Calculated properties

Task: estimate the PBEsol result for TaNbMoPd (space group F-43m, #216).
Answer: cell volume per atom 16.3 Å³/atom

Task: estimate the vdW-DF2 result for Au5InF8 (space group I-4m2).
Answer: cell volume per atom 15.9 Å³/atom

Task: estimate the r2SCAN+rVV10 result for Pt2CuGa (space group P4/mmm, #123).
Answer: cell volume per atom 13.8 Å³/atom

Task: estimate the LDA result for AlBNP (space group P3m1, #156) (pressurized to 20 GPa).
Answer: cell volume per atom 10.2 Å³/atom

Task: estimate the SevenNet-0 (machine-learned potential) result for Ni4Zn3Al (space group I4/mmm, #139) (pressurized to 5 GPa).
Answer: cell volume per atom 11.7 Å³/atom

Q: What does mBEEF give for Hg4MgSe4Te (space group Imm2)?
A: The cell volume per atom is 30.1 Å³/atom.

Task: estimate the r²SCAN result for MgCN2 (space group R-3m) (+2% biaxial strain in the (11-20) plane).
Answer: cell volume per atom 11.1 Å³/atom

Task: estimate the GFN1-xTB (tight binding) result for B2NP (space group P-4m2, #115) (under biaxial strain of -1.5% in the (110) plane).
Answer: cell volume per atom 8.6 Å³/atom

Q: What does HSE06+D3(BJ) give for HfTaSnSe6 (space group P3m1, #156)?
A: The cell volume per atom is 22.8 Å³/atom.

Q: What does HSE06 give for Ti2SiN (space group R-3m, #166)?
A: The cell volume per atom is 12.3 Å³/atom.

Task: estimate the PBEsol result for Lu2Si2O7 (space group C2/m) (at 12 GPa).
Answer: cell volume per atom 11.6 Å³/atom
As measured, Lu2Si2O7 (C2/m) at ambient pressure has a volume of 12.51 Å³/atom (293 K, diffraction).

Q: What does r2SCAN+rVV10 give for Nb2Ti3Mn (space group R-3m, #166)?
A: The cell volume per atom is 16.0 Å³/atom.

Q: What does PBEsol give for CdZn3O4 (space group R-3m, #166)?
A: The cell volume per atom is 10.4 Å³/atom.

Task: estimate the HSE06 result for tetragonal HfO2 (under biaxial strain of +2.4% in the (100) plane).
Answer: cell volume per atom 11.2 Å³/atom
As measured, unstrained HfO2 (P21/c) has a volume of 11.53 Å³/atom (diffraction).

Task: estimate the PBEsol+D3(BJ) result for In2AlBN4 (space group I-4, #82).
Answer: cell volume per atom 11.1 Å³/atom

Task: estimate the r2SCAN+SOC result for ScPdAg (space group Fmm2).
Answer: cell volume per atom 17.6 Å³/atom

Q: What does vdW-DF-cx give for Nb (space group Im-3m) (-2% biaxial strain in the (001) plane)?
A: The cell volume per atom is 17.3 Å³/atom.
Measurements on unstrained Nb (Im-3m) find a volume of 18.07 Å³/atom (diffraction).

Q: What does HSE06 give for Mg3ZnSTe3 (space group R3m, #160)?
A: The cell volume per atom is 29.6 Å³/atom.

Q: What does HSE06 give for In4Sb3Bi (space group P-43m, #215)?
A: The cell volume per atom is 35.9 Å³/atom.

Q: What does r2SCAN+rVV10 give for SnMgSe2 (space group P6_3mc, #186) (+1.6% [1-100] uniaxial strain)?
A: The cell volume per atom is 28.3 Å³/atom.

Task: estimate the r²SCAN result for Ba6TiO8 (space group Fm-3m, #225).
Answer: cell volume per atom 20.1 Å³/atom

Task: estimate the r²SCAN result for Ba2Ga2AlSi (space group P-4m2, #115).
Answer: cell volume per atom 27.9 Å³/atom

Task: estimate the r2SCAN+D3(BJ)-ATM+SOC result for Nb2Pd (space group P4/nmm, #129).
Answer: cell volume per atom 16.8 Å³/atom

Task: estimate the PET-OMAD-S (machine-learned potential) result for zinc-blende GaSb (space group F-43m).
Answer: cell volume per atom 28.5 Å³/atom